r2SCAN predicts that CuMg2V2O8 (P2_1/c, monoclinic) has a mass density of 3.95 g cm⁻³, an E_compound − E_competing phases of 8 meV atom⁻¹ and an atomization energy per atom of 5.49 eV per atom.
r2SCAN predicts that olivine-type LiInSiO4 has an ε(0) of 9.
In the lab, Na3P (P63/mmc) shows a bulk modulus of 26.5 GPa (hexagonal Na3As-type, powder, 300 K, XRD pressure-volume data). r2SCAN predicts that hexagonal Na3P (P63/mmc) has a bulk elastic modulus of 27 GPa.
r2SCAN gives Er3B5O12 (Pmna) a heat of formation of -3.2 eV per atom.
r²SCAN+rVV10 gives the (001) facet of AgCuHgSiS4 (I-4, tetragonal) (remark: may be polar) a surface formation energy of 0.6 J m-2.
r2SCAN predicts that the (110) facet of KFeO2 (I-42d, tetragonal) has a surface formation energy of 1.0 J m-2.
r²SCAN, from the optical spectrum predicts that Ta2VC3 (P-3m1, trigonal) has a plasma frequency of the Drude term of 4.27 eV.
r2SCAN gives Ca2Pd3 (Immm, orthorhombic) a magnetic moment per atom of 0.0 μB per atom.
r2SCAN gives GaGeBr (Cmcm, orthorhombic) a magnetic moment per atom of 0.0 μB per atom.
r2SCAN gives the (114) facet of TaW3 (Immm, orthorhombic) a surface formation energy of 3.7 J m-2.
r²SCAN with the coupling to phonons predicts that La2Zn3Al6 (P-62m) has a Sommerfeld coefficient γ (r2SCAN, SOC-corrected where applicable) of 9.44 mJ/(mol K²).
PBEsol predicts that Sc5Bi4Te (I4/m, tetragonal) has a magnetic moment per atom of 0.0 μB per atom.